Computed values

Task: estimate the vdW-DF-cx result for anhydrous magnesium chloride [P-62m, No. 189].
Answer: average volume per atom 21.8 Å3/atom
As measured, MgCl2 (P-3m1) has a volume of 22.68 Å³/atom (diffraction).

Task: estimate the DFT-PBE result for BeZrN₂ [P2₁/c, No. 14].
Answer: formation energy from the elements -1.25 eV/atom

Task: estimate the r2SCAN+rVV10 result for NaMgBi [P4/nmm].
Answer: ρ_calc 4.99 g/cm^3, energy relative to competing phases -96 meV/atom and cohesive energy E_c 2.35 eV/atom

Q: What does DFT-PBE give for LaPt₅ [P6/mmm, No. 191]?
A: The modulus of rigidity (G) is 72 GPa and the tensile modulus is 191 GPa.

Q: What does DFT (r2SCAN) give for Mn₃Cr₂Se₆ [R-3, No. 148]?
A: The largest local moment is 4.31 μ_B, the saturation magnetization is 0.00 T and the magnetic energy difference ΔE = E_other − E_FM (lowest-energy other order) is -14.5 meV per magnetic atom.

Q: What does DFT (r2SCAN) give for LuThPt₂ [Pnma, No. 62]?
A: The net magnetization is 0.00 Bohr magnetons per atom.

Q: What does r2SCAN+rVV10 give for Zn₂AsI [I-42d, No. 122]?
A: The computed energy band gap is 1.82 eV.

Q: What does DFT-PBE give for ErPdGe [Pnma, No. 62]?
A: The formation energy from the elements is -0.97 eV/atom.